Computed values

At the GW (G₀W₀@PBE) level, SiGeO4 [Cmmm] (-1.5% biaxial strain in the (001) plane) shows a calculated min. direct gap of 5.816 eV. According to DFT-r2SCAN, Cu2SSe [P4mm] (remark: doubtful: it includes the strain energy of another functional's geometry) has an E_f of -0.1 eV per atom. According to PBE+D3(BJ), HfVS4 [C2/m] (spins ferromagnetic) has a magnetic moment per atom of 0.2 Bohr magnetons per atom. According to DFT-PBE, CuAu-I-type Ga2AsSb (-0.5% uniaxial strain along [001]) has a mean atomic volume of 27 Å3/atom. At the DFT-PBEsol level, MnBaSb2 [I4/mmm] (at 1 GPa) shows a mean atomic volume of 28 Å3/atom. Experiment gives MnBaSb2 (I4/mmm) at ambient pressure a volume of 31.22 Å³/atom (diffraction). At the DFT-PBE level, ScH2F [P4/mmm] shows a mean atomic volume of 15 Å3/atom. According to SCAN, HfTaNb2N4 [P4/mmm] has a density of states within about 0.2 eV of the Fermi energy of 0.419 states/eV per atom. At the MACE-MPA-0 (machine-learned potential) level, zirconium titanate [C2/m] shows an E_f of -3.3 eV per atom. Experimentally, ZrTiO4 (Pbcn) has a formation enthalpy of -2024.1 kJ/mol (298 K).